Calculated properties

r2SCAN meta-GGA gives Al2Ni2Mn [I4mm] a mean atomic volume of 12 A^3/atom.

r2SCAN meta-GGA gives MnScTiS4 [Imma] a mean atomic volume of 20 A^3/atom.

r2SCAN+rVV10 predicts that VCuAg2Te4 [P-42m] has a mean atomic volume of 29 A^3/atom.

HSE06 hybrid DFT predicts that B2SO6 [C2] has a mean atomic volume of 9 A^3/atom.

r2SCAN+rVV10 predicts that In2Zn2Se5 [P3m1] has a mean atomic volume of 25 A^3/atom.

r2SCAN meta-GGA predicts that V33Cr3B16As6 [C2] has a mean atomic volume of 11 A^3/atom.

r2SCAN+rVV10 gives Ru2SO6 [P212121] a mean atomic volume of 12 A^3/atom.

r2SCAN meta-GGA predicts that Au3Cs2 [Immm] has a mean atomic volume of 32 A^3/atom.

r2SCAN+rVV10 predicts that TaVSbTe6 [P-1] has a mean atomic volume of 29 A^3/atom.

r2SCAN meta-GGA gives Ir2CaO5 [Pbam] a mean atomic volume of 11 A^3/atom.

r2SCAN meta-GGA predicts that ZnNa2OF2 [Cmc21] has a mean atomic volume of 15 A^3/atom.

r2SCAN meta-GGA gives CrS [Fm-3m] a mean atomic volume of 16 A^3/atom. Measurements on CrS (P63/mmc) find a volume of 14.81 Å³/atom (diffraction).